First-principles data

formula & space group & system & theory & result & experimental value \\
\hline
SrZrSe3 & Pnma & temperature: 300 & HSE06 hybrid DFT & largest eigenvalue of the κ$_{l}$ tensor at 300 K (HSE06 + BTE) 2.40 W m⁻¹ K⁻¹; κ$_{L}$,avg (300 K, isotopically pure, BTE, HSE06) 1.39 W m⁻¹ K⁻¹; 4ph share of the total scattering rate of heat-carrying phonons at 300 K (HSE06 phonon BTE) 10.1 %; cutoff MFP giving half of the total lattice thermal conductivity at 300 K by the BTE with the HSE06 hybrid functional 7.1 nm; phonon thermal conductivity along a at 300 K from the BTE with HSE06 force constants 0.92 W m⁻¹ K⁻¹; κ$_{ph}$,b (300 K, HSE06 BTE) 2.40 W m⁻¹ K⁻¹ & - \\
Nb$_{2}$C & P$\bar{3}$m1, #164 & - & r²SCAN+D4 & rigidity modulus 100 GPa; Young's modulus E 263 GPa & - \\
Ca$_{5}$Si$_{2}$N$_{6}$ & C2/c, #15 & - & r2SCAN meta-GGA & formation enthalpy -1.35 eV/atom & - \\
YGe$_{3}$ & Cmcm, #63 & - & r2SCAN meta-GGA & formation enthalpy -0.47 eV/atom & - \\
antiperovskite TlEr$_{3}$C & - & - & r2SCAN meta-GGA & average volume per atom 22.6 Å3/atom & - \\
tetragonal scheelite BiVO4 & I41/a & - & r2SCAN meta-GGA & average volume per atom 12.7 Å3/atom & BiVO4 (Pbcn): volume 13.51 Å³/atom (diffraction) \\
Bi$_{2}$SrO$_{6}$ & P$\bar{3}$1m, #162 & - & HSE06 hybrid DFT & largest eigenvalue of the κ$_{l}$ tensor at 300 K (HSE06 + BTE) 7.70 W m⁻¹ K⁻¹ & - \\
InSbTe$_{3}$ & P2$_{1}$/m, #11 & temperature: 300 & Boltzmann equation in r²SCAN+rVV10 & average frequency-normalised phonon broadening at 300 K from r2SCAN including dispersion interactions 3.7 %; off-diagonal share of the lattice thermal conductivity at 300 K from r2SCAN Boltzmann transport 11.64 % & - \\
Te4O9 & R-3 & - & HSE06 hybrid DFT & calculated E$_{g}$^dir 3.76 eV; calculated fundamental gap including spin–orbit effects 3.56 eV & - \\
PbCu2O2 & C2/c & - & r²SCANh & formation enthalpy -0.81 eV/atom & - \\
CuLa$_{3}$SiSe$_{7}$ & P6$_{3}$, #173 & - & r²SCAN+rVV10 & lattice thermal conductivity along the a axis at 300 K from the Boltzmann transport equation with r2SCAN 1.73 W m⁻¹ K⁻¹; b-axis κ$_{l}$ at T = 300 K obtained by solving the BTE with the r²SCAN functional 1.73 W m⁻¹ K⁻¹; lattice thermal conductivity κ$_{L}$ in the c direction at 300 K from the phonon BTE with the r2SCAN functional 2.18 W m⁻¹ K⁻¹; cutoff MFP giving half of the total lattice thermal conductivity at 300 K by the BTE with the r2SCAN meta-GGA 36.9 nm; isotopically pure average lattice thermal conductivity at 300 K (r2SCAN, BTE) 1.91 W m⁻¹ K⁻¹; r2SCAN BTE 4ph share of heat-carrying phonon scattering at T = 300 K 4.8 % & - \\
monoclinic Sr$_{2}$TmTaO$_{6}$ & P2$_{1}$/c & (1 1 1) face & r2SCAN meta-GGA & surface energy σ 1.33 J m-2 & - \\